Crystal & Symmetry & Case & Method & Remark & Result & experimental value \\
\hline
tetragonal Al$_{9}$NiRu$_{2}$Ti$_{4}$ & P4mm, tetragonal & +3% [001] uniaxial strain & DFT-PBEsol & - & mean atomic volume 14.7 Å^3/atom & - \\
cubic NbZnF$_{6}$ & Fm$\bar{3}$m, cubic & under biaxial strain of -1.5% in the (001) plane & optB86b-vdW & - & mean atomic volume 15.8 Å^3/atom & - \\
BaCaAl4O8 & Pm & -1.5% biaxial strain in the (100) plane & HSE12 & - & calculated minimum direct band gap 6.742 eV; median energy of optical excitations 14.58 eV & - \\
rhombohedral Ni$_{2}$Co$_{2}$RuSi$_{10}$ & R3m, rhombohedral & - & DFT-r2SCAN & - & length of lattice vector a 3.777 Å; lattice constant c 47.65 Å; ρ$_{calc}$ 5.222 g/cc; mean nearest-neighbour (NN) spacing 2.302 Å & - \\
tetragonal Pt$_{3}$Hf$_{2}$Ca & P4/mmm, tetragonal & - & DFT-PBEsol & - & mean atomic volume 19.2 Å^3/atom & - \\
Mg2ZnCdO4 & C2/m & - & DFT-PBEsol & without LO-TO splitting & highest Γ-point phonon frequency 538 cm-1 & - \\
cubic Xe & Fm$\bar{3}$m, cubic & at 4 gigapascals & HSE06+D3 & - & B$_{0}$ 20 GPa & Xe (solid, Fm-3m) at ambient pressure: bulk modulus = 3.61 GPa \\
tetragonal AlNi$_{2}$Mg & P4/mmm, tetragonal & - & MACE-MPA-0 (machine-learned potential) & - & mean atomic volume 13.0 Å^3/atom & - \\
V2Se3 & R-3c & - & DFT-PBEsol & not the ground state; doubtful & DOS near E$_{F}$ (about ±0.2 eV) 0.777 states/eV per atom & - \\
In3Al5PAs7 & Pm & - & MACE-MPA-0 (machine-learned potential) & - & B$_{0}$ 69 GPa & - \\
fluorite-type PtSn2 & Fm-3m & +6.75% shear strain between [110] and [001] & rev-vdW-DF2 & - & DOS near E$_{F}$ (about ±0.2 eV) 0.397 states/eV per atom; average band velocity magnitude at E$_{F}$ 8.198 10⁵ m/s; E(ε) − E(0) 7.900 meV per atom; shear stress 1.300 GPa & - \\
orthorhombic AlV$_{2}$ & Cmcm, orthorhombic & - & DFT-HSE06 & - & DOS near E$_{F}$ (about ±0.2 eV) 0.557 states/eV per atom & - \\
tetragonal PtB & I4$_{1}$/amd, tetragonal & - & DFT-PBEsol & - & mean atomic volume 10.7 Å^3/atom & PtB (P63/mmc): volume = 9.91 Å³/atom (diffraction) \\
tetragonal NbHf$_{2}$CrN$_{4}$ & I$\bar{4}$m2, tetragonal & - & DFT-PBEsol & - & mean atomic volume 10.6 Å^3/atom & - \\
3R-MoS$_{2}$ & R3m, rhombohedral & - & DFT (LDA) & - & mean atomic volume 16.9 Å^3/atom & volume = 17.73 Å³/atom (diffraction) \\
orthorhombic FeAl$_{5}$V$_{2}$ & Cmmm, orthorhombic & at 2.5 gigapascals & DFT-PBEsol & - & DOS near E$_{F}$ (about ±0.2 eV) 0.672 states/eV per atom; spin polarization P close to the Fermi level -6.22 %; highest spin magnetic moment among all atomic sites 2.436 μ_B & - \\